DFT results

| Formula | Symmetry | System | Functional | Remark | Result | experiment |
|---|---|---|---|---|---|---|
| Y-Rh-Au compound Y3Rh2Au3 | - | (10-10)-oriented film, about 12 Å thick, orientation given in the ordered crystal's axes, with ruthenium in place of the outermost rhodium | GGA-PBEsol | - | near-Fermi-level density of states (DOS, window half-width ≈ 0.2 eV) 0.460 states/eV per atom | - |
| NiCu15 | P-6m2 | neutral Cu vacancy (site 3 of 5), 48-atom cell, Cu-rich | GGA-PBEsol | - | defect formation energy 1.4 eV | - |
| InGa3N4 | Pmm2 | O substituting for N (next to 2 Ga and 2 In), 1 in 16 | HSE | - | calculated largest energy gap near the Fermi level 1.777 eV; calculated E_gap (HOMO-LUMO) 0.000 eV | InGa3N4 (alloy, P63mc): band gap = 2.55 eV (film, 105 nm, 295 K, optical transmission) |
| PbSnSSe | Cm | Te substituting for Se (next to 2 Pb and 3 Sn), 1 in 6 | DFT-LDA | - | calculated largest energy gap near the Fermi level 0.664 eV; calculated E_gap (HOMO-LUMO) 0.664 eV | - |
| Ru-Pt-Pd compound RuPt9Pd2 | No. 123 | substitutional Au on the Pt site (AuPt) (site 1 of 4), 1 in every 18 substituted | HSE | - | near-Fermi-level density of states (DOS, window half-width ≈ 0.4 eV) 1.021 states/eV per atom | - |
| Nb-Mo compound Nb5Mo | No. 65 | (010) surface plane, 6.8 Å thick film | SG4 | - | workfunction 4.5 eV | - |
| LiNbO3-type ZnTiO3 | R3c | Re substituting for Ti, 1 in 8 | HSE | - | calculated E_gap (HOMO-LUMO) 2.431 eV; total spin moment m_s of the cell 3 μB | - |
| iron thiochromite | No. 12 | (001) surface plane, 10.2 Å thick film | HSEsol | - | calculated electronic band gap 0.0 eV | - |
| LaIrIn2 | Cmcm | (001) surface, 8.1 Å film | rev-vdW-DF2 | - | calculated electronic band gap 0.0 eV | - |
| Zr6AlTe2 (zirconium aluminum telluride) | No. 157 | neutral Zr on the Te site (ZrTe), 27-atom host supercell, chemical potentials taken from the elemental phases | HSE | doubtful: it includes the strain energy of another functional's geometry | defect formation energy 3.7 eV | - |
| MoCoGe (molybdenum cobalt germanide) | No. 62 | - | SevenNet-l3i5 (machine-learned potential) | - | enthalpy of formation -0.3 eV/atom | - |
| Sr2MnO3Cl | P4/nmm | (100) surface, 5.8 Å film | r2SCAN+rVV10 | - | net magnetic moment μ 0.6 μB/atom | - |